Simulation summary

FePt2Cu (space group Pmmm, orthorhombic), +2% [010] uniaxial strain by DFT-PBEsol → unit-cell parameter a 3.539 Å, lattice parameter b 3.951 Å, unit-cell parameter c 3.877 Å, density 15.61 g cm⁻³, nearest-neighbor distance averaged over all atoms 2.625 Å, shortest Fe–neighbor distance in the first coordination shell 2.625 Å [experimental value: unstrained FePt2Cu (tulameenite, P4/mmm): density = 14.9 g/cm³]
ordered Sn0.5Ge0.25Si0.25O2 (space group Pmmm, orthorhombic) by PBE+D3(BJ) (remark: doubtful: it includes the strain energy of another functional's geometry) → formation energy per atom -1.72 eV per atom
Ge2GaSbTe5 (space group Cm, monoclinic) by rSCAN → calculated direct gap Eg,dir 0.458 eV
tetragonal SrRuO3 (space group I4/mcm, tetragonal), -2.4% equibiaxial strain in (001) by PW91 → N(E) within ~0.2 eV of EF 0.495 states/eV per atom, spin polarisation near the Fermi level -18.69 %, highest spin moment of any atom 1.152 Bohr magnetons [experimental value: unstrained SrRuO3 (Pnma): ordered moment = 1.4 μB (for Ru, neutron powder diffraction)]
NiCoAl2 (space group P4/mmm, tetragonal), using the RhCoAl2 cell parameters by DFT-PBE → net spin moment 0.15 μB per atom
ordered Mg0.25Cd0.25Zn0.5O (space group Amm2, orthorhombic), -1% [100] uniaxial strain by DFT-PBE → average volume per atom 14.0 Å3/atom
ordered VSe0.25Te1.75 (space group P3m1, trigonal) by rev-vdW-DF2 → density 6.652 g cm⁻³, nearest-neighbor distance averaged over all atoms 2.668 Å, unit-cell parameter a 3.556 Å, unit-cell parameter c 26.80 Å, average distance from the V site to its 6 nearest neighbors 2.678 Å
WSeTe, 2D form by DFT-PBE → in-plane ⟨Y2D⟩ 101.4 N/m
RbO (space group Fm-3m, cubic) by MACE-MPA-0 (machine-learned potential) → relative total energy (P-62m phase taken as zero) 366.9 meV per atom
ScCuO2 (space group P3m1, trigonal) by DFT-PBE → average volume per atom 12.0 Å3/atom [experimental value: ScCuO2 (P63/mmc): volume = 12.78 Å³/atom (11 K, diffraction)]
ordered PdSi0.25Ge0.75 (space group Pm, monoclinic), 10 GPa by DFT-PBEsol → average volume per atom 14.7 Å3/atom
Be12Pt (space group I4/mmm, tetragonal), +2.25% [001] uniaxial strain by AM05 → average volume per atom 8.5 Å3/atom
zinc-blende Si0.5Ge0.5 by HSE06+SOC → calculated bandgap 1.03 eV [experimental value: Si0.5Ge0.5 (alloy, amorphous): optical gap = 1.43 eV (film, hydrogenated a-Si,Ge:H, about 50 at.% Ge, magnetron sputtered, Tauc plot)]
ordered TiS1.5Se0.5, 2D form, uniaxial strain of +2% parallel to the shortest primitive vector by DFT (LDA) → ionisation energy 6.51 eV
C15b Laves phase MgCu4Sn, 4 GPa by DFT-PBE → average volume per atom 14.3 Å3/atom
Sr2MnCoO6 (space group Fm-3m, cubic) by DFT-PBEsol → N(E) within ~0.2 eV of EF 0.723 states/eV per atom, spin polarisation near the Fermi level -10.03 %, highest spin moment of any atom 2.611 Bohr magnetons
Sb2Te3, 2D form, strained -3% along both in-plane axes by DFT-r2SCAN → ionisation energy 4.61 eV
SnO (space group Pmn21, orthorhombic) by PBE+D3(BJ) → unit-cell parameter a 3.351 Å, lattice parameter b 5.723 Å, unit-cell parameter c 3.867 Å, density 6.032 g cm⁻³, nearest-neighbor distance averaged over all atoms 2.153 Å, shortest O–neighbor distance in the first coordination shell 2.153 Å [experimental value: SnO (tetragonal, P4/nmm): density = 6.45 g/cm³ (298 K)]
ordered PtNiSi0.5Ge1.5 (space group Pm, monoclinic), +1.5% equibiaxial strain in (010) by DFT-r2SCAN → average volume per atom 14.8 Å3/atom
ordered Hf0.25Zr0.25Ti0.5O2 (space group Pmmm, orthorhombic), +1% equibiaxial strain in (001) by DFT-PBE → calculated bandgap 1.84 eV
TaZr2NbSi4 (space group Pmmm) by DFT-PBE → density 6.973 g cm⁻³, nearest-neighbor distance averaged over all atoms 2.647 Å, unit-cell parameter a 3.739 Å, lattice parameter b 4.741 Å, unit-cell parameter c 7.638 Å, average distance from the Ta site to its 4 nearest neighbors 2.620 Å
MoRuN2 (space group P3m1) by PET-OMAD-S (machine-learned potential) → formation energy per atom -0.04 eV per atom
KYO2 (space group R-3m), on the lattice of KBiO2 by DFT-PBEsol (remark: doubtful) → mh* (harmonic average over directions) 1.043 mₑ
ordered SrZr0.5Ti0.5O3 (space group Fm-3m, cubic), -3% strain along [001], no Poisson relaxation by DFT-r2SCAN → nearest-neighbor distance averaged over all atoms 2.114 Å, shortest Ti–neighbor distance in the first coordination shell 1.891 Å, distance from Ti to its farthest first-shell neighbor 1.959 Å
PtPdGe2 (space group Pmc21, orthorhombic), +3% [001] uniaxial strain by PET-OMAD-S (machine-learned potential) → average volume per atom 16.1 Å3/atom
rutile (TiO2) by DFT-PBEsol → average volume per atom 10.4 Å3/atom [experimental value: volume = 10.39 Å³/atom (diffraction)]
MgSiN2 (space group R3m, rhombohedral) by AM05 → formation energy per atom -0.95 eV per atom
WAsBr, 2D form, strained +1% along both in-plane axes by BLYP (remark: doubtful) → ionisation energy 5.41 eV
ordered AlP0.5As0.5 (space group P3m1, trigonal) by DFT-PBEsol (remark: without LO-TO splitting) → highest optical phonon frequency at Γ 412 cm⁻¹
ordered In0.5Ga0.5As (space group P3m1, trigonal), -0.75% equibiaxial strain in (11-20) by DFT-PBEsol (remark: without LO-TO splitting) → highest optical phonon frequency at Γ 247 cm⁻¹
antiperovskite Cr3GaN, -3.6% equibiaxial strain in (001) by SevenNet-0 (machine-learned potential) → average volume per atom 10.8 Å3/atom
ordered SnZr0.5Ti0.5O3 (space group P4/mmm, tetragonal) by PBE0 → calculated bandgap 2.90 eV